Computed values

crystal & space group & system & lab value & method & remark & result \\
\hline
InBiTe2 & R-3m & - & - & GGA-PBEsol & - & shear modulus (Hill average) 23.57 GPa; Young's modulus (Hill average) 58.58 GPa; elastic constant C11 71.93 GPa; elastic constant C12 17.97 GPa; elastic constant C13 28.85 GPa; elastic constant C33 48.78 GPa \\
Hf-Os-Pt compound HfOs4Pt & F-43m & - & - & SevenNet-l3i5 (machine-learned potential) & without LO-TO splitting & highest zone-center phonon 270 cm-1 \\
CdTlFI2 & P21/m & - & - & rVV10 & doubtful & electron effective mass 0.52 m_e \\
ordered HfSnSe0.5S0.5 & P4mm & - & - & N12 & - & formation energy -0.70 eV/atom \\
lithium arsenide (Li3As) & P63/mmc & - & - & GGA-PBEsol & - & highest zone-centre vibration of the computed cell 463.9 cm⁻¹ \\
Pd5In & Cmmm & - & - & r²SCAN & - & formation energy -0.35 eV/atom \\
yttrium palladium germanide (Y2PdGe) & Amm2 & - & - & r²SCAN & - & electron-phonon coupling constant λ 0.273; electrons' mean free path at 300 K 6.546 nm \\
W-Mn-Ni-Al compound WMnNiAl & F-43m & shear strain of +4.5% between the [001] and [110] directions & - & GGA-PBEsol & - & calculated band gap 0.00 eV \\
AlGa4N2As3 & R3m & -0.5% isotropic strain within the (0001) plane & - & PET-OMat-S (machine-learned potential) & - & energy relative to the unstrained cell 0.453 meV/atom; mean in-plane stress, positive in tension -0.790 GPa \\
Sr3Y4O9 & R3 & - & - & DD-RSH-CAM & - & calculated band gap 6.69 eV \\
CdAg2GeS4 & I-42m & under uniaxial strain of -2% in the [100] direction & unstrained CdAg2GeS4 (Pna21): band gap = 2.32 eV (UV/vis/NIR diffuse reflectance) & HSE & - & calculated smallest direct gap 1.651 eV; energy relative to the unstrained cell 0.905 meV/atom; uniaxial stress, positive in tension -0.611 GPa \\
ruthenium zirconium silicide (Ru3Zr2Si) & P-3m1 & - & - & DFT-LDA & - & energy of mixing from RuSi and RuZr in the Pm-3m structure -27.79 meV/atom \\
ordered Ba2Si0.75Ge0.25O4 & Pm & - & - & r2SCAN+rVV10 & doubtful & hole mass (harmonic mean over directions) 2.910 m_e \\
GaTa2C MAX phase & - & under uniaxial strain of -1.2% in the [1-100] direction & - & HSE & without LO-TO splitting & highest zone-center phonon 705 cm-1 \\
Sc2ZrN3 & Immm & - & - & rMS-RPBEl & - & formation energy -1.80 eV/atom \\
ZnBeSeTe & R3m & +4.5% axial strain along [1-100] at fixed cross-section & - & GGA-PBEsol & - & energy relative to the unstrained cell 14.08 meV/atom; uniaxial stress, positive in tension 4.654 GPa \\